DFT results

Os in P63/mmc | PBE | V/N 14.3 A^3/atom [lab value: volume 13.99 Å³/atom (diffraction)]
rock-salt SrTe in Fm-3m | PBEsol | V/N 36.2 A^3/atom
tetragonal ordered Al0.5Ga0.5Sb in P-4m2 | LDA | V/N 28.0 A^3/atom
AlB2-type LuB2 in P6/mmm | r2SCAN | V/N 11.1 A^3/atom [lab value: volume 11.26 Å³/atom (diffraction)]
hexagonal titanium diboride | PBE | V/N 8.6 A^3/atom [lab value: volume 8.59 Å³/atom (diffraction)]
trigonal Ge5Si in P3m1 | rev-vdW-DF2 | V/N 23.5 A^3/atom
hexagonal BP (boron phosphide) in P63/mmc | PET-OMat-S (machine-learned potential) | V/N 10.4 A^3/atom [lab value: BP (F-43m): volume 11.77 Å³/atom (diffraction)]
δ′-NbN in P63/mmc, -2% biaxial strain in the (0001) plane | PBE | V/N 10.5 A^3/atom [lab value: unstrained NbN (P63/mmc): volume 10.55 Å³/atom (diffraction)]